Computed values

Crystal, Space group, System, Functional, Remark, Result, experiment
Ru-Pt compound Ru3Pt, "Imm2, #44", "(100) surface plane, thickness t = 5.4 Å", PBE, -, N(E) within ~0.2 eV of EF 1.535 states/eV per atom, -
rhombohedral antimony(III) selenide, "R-3m, #166", "two-dimensional structure, 3-layer slab", HSE06+D3(BJ), -, E_vac − E_CBM 4.9 eV, Sb2Se3 (Pnma): electron affinity 4.15 eV
fcc ruthenium metal, -, "neutral N at an interstitial site, 27 atoms/cell", PBEsol, -, N(E) within ~0.4 eV of EF 0.953 states/eV per atom, -
Bi2Te3-type diindium tritelluride, "R-3m, #166", "two-dimensional structure, 2-layer slab", PBE+D4, -, N(E) within ~0.2 eV of EF 0.375 states/eV per atom, -
Si4Ge3Sn, "P3m1, #156", "Bi atom occupying a Sn lattice site, sublattice concentration 1/4", MACE-MPA-0 (machine-learned potential), -, substitutional energy 0.6 eV, -
Hf2CN, "P4/mmm, #123", -, LDA, -, volume 12 Å3/atom, -
Hf2ZrS5Se, "Cm, #8", -, PBE+D3(BJ), -, bulk modulus K 39 GPa, -
PbGeSi6C6Sn2, Pm, -, PBE, -, volumetric mass density 4.874 g/cm^3; mean nearest-neighbor separation 2.018 angstrom; lattice constant a 5.359 angstrom; length of lattice vector b 3.240 angstrom; length of lattice vector c 14.87 angstrom; β angle of the conventional unit cell 90.07 deg, -
thorium oxide selenide, "P4/nmm, #129", "(100) surface plane, thickness t = 8.0 Å", LDA, -, calculated minimum direct band gap 1.703 eV, "bulk ThOSe (P4/nmm): band gap 1.65 eV (single crystal, single-crystal optical absorption)"
boron nitride, "P-6m2, #187", "two-dimensional structure, 1-layer", non-SCC DFTB+LJ (tight binding), -, average electron effective mass 0.53 m_e, -
Al2PAs, "R3m, #160", "(11-20) surface plane, thickness t = 11.9 Å", HSEsol, -, ionization potential (IP) 6.0 eV, -
HfNbAl6, C2/m, "(010) surface, 7.8 Å film", r2SCAN, doubtful: it includes the strain energy of another functional's geometry, specific surface energy 2.0 J/m^2, -
Ti9WGe6, Amm2, "Al substituting for Ge (site 2 of 4), 1 in 12", PBE, -, substitutional energy 0.9 eV, -
hafnium(IV) telluride, "P63mc, #186", "two-dimensional structure, 2-layer slab", vdW-DF-C09, -, N(E) within ~0.2 eV of EF 0.273 states/eV per atom, -
hafnium zirconate, "Pc, #7", -, PBEsol, -, calculated minimum direct band gap 4.086 eV, -
Si2GeSn, P3m1, "neutral Si vacancy (next to 1 Ge and 3 Sn), 36-atom cell", r2SCAN, -, mean radial displacement of the defect's first coordination shell (positive outward) -0.293 angstrom; maximum host-atom displacement Δr_max 0.367 angstrom, -
Mn-Fe-Ni compound Mn2Fe3Ni7, "Fmmm, #69", "Ag atom occupying a Ni lattice site (next to 4 Fe, 4 Mn and 4 Ni), 4.76% Ag-doped", r2SCAN, -, N(E) within ~0.4 eV of EF 0.609 states/eV per atom; spin polarisation of the electronic states near the Fermi level -54.56 %; net magnetic moment of the simulation cell (spin only) 64.64 Bohr magnetons; maximum local spin moment 3.604 Bohr magnetons, -
Ru3Pd, Pm-3m, -, PET-OMAD-S (machine-learned potential), -, aggregate shear-wave velocity VS 3.670 km/s; elastic Debye temperature θD 508.6 K, -
fcc cobalt metal, -, "(001) surface plane, thickness t = 5.3 Å", PBE, -, WF 4.7 eV, "Co (fcc, Fm-3m): work function 5 eV"
Nb-W-Mo compound NbW2Mo3, "Amm2, #38", "(010) surface plane, thickness t = 6.8 Å", PBE, -, WF 4.7 eV, -
scandium aluminum nitride ScAlN2, "C2/m, #12", "(010) surface plane, thickness t = 4.5 Å", LAK, -, ionization potential (IP) 3.9 eV, -
Ni, Fm-3m, "(111) surface, 12.2 Å film", MACE-MPA-0 (machine-learned potential), -, specific surface energy 2.6 J/m^2, Ni (Fm-3m): mean surface energy 2.28 J/m² (crystal-vapor)
Ti6CN5, "P-1, #2", "neutral C self-interstitial, 24 atoms/cell", r2SCAN, -, N(E) within ~0.4 eV of EF 0.382 states/eV per atom, -
zinc diselenite, "Pbcn, #60", -, revPBE+D3(BJ), doubtful: it includes the strain energy of another functional's geometry, E_form -0.6 eV per atom, "formation enthalpy -888.3 kJ/mol (single crystal, 298.15 K, solution calorimetry)"
zirconium(IV) sulfide, -, "neutral S vacancy in a sheet, 36 atoms/cell", LDA, -, geometric thickness (center to center of the outermost atoms) 3.109 angstrom; mean radial displacement of the defect's first coordination shell (positive outward) 0.385 angstrom; maximum host-atom displacement Δr_max 0.386 angstrom, -
Ga3PAsSb, P3m1, "(11-20) surface, 8.1 Å film", PBEsol, -, mean nearest-neighbor separation 2.422 angstrom; slab thickness between the outermost nuclei 7.221 angstrom; minimum atomic pair distance r_min 2.327 angstrom, -
GeSeS, "I212121, #24", -, PBEsol, -, volume 25 Å3/atom, -
cubic BZO, -, -, rigid-ion Morse (force field), -, volume 15 Å3/atom, volume 14.73 Å³/atom (diffraction)
TaV, Cmmm, "(100) surface, 9.7 Å film", PET-OMAD-S (machine-learned potential), -, specific surface energy 2.6 J/m^2, -
lutetium trifluoride, "P-3m1, #164", "Zr atom occupying a Lu lattice site, (0001)-oriented, in-plane biaxial strain of +1.2%, 1 of 9 sites doped", MACE-MPA-0 (machine-learned potential), -, substitutional energy 2.1 eV, -
BiSbSe3, "R3m, #160", -, PET-MAD-S 1.6+D3(BJ) (machine-learned potential), -, C44 21.82 GPa; Poisson's ratio νH in the Hill approximation 0.260, -
hafnium titanate, -, "(100)-oriented film, ~8 Å thick, outermost O replaced by S", PBEsol, -, ionization potential (IP) 7.3 eV, -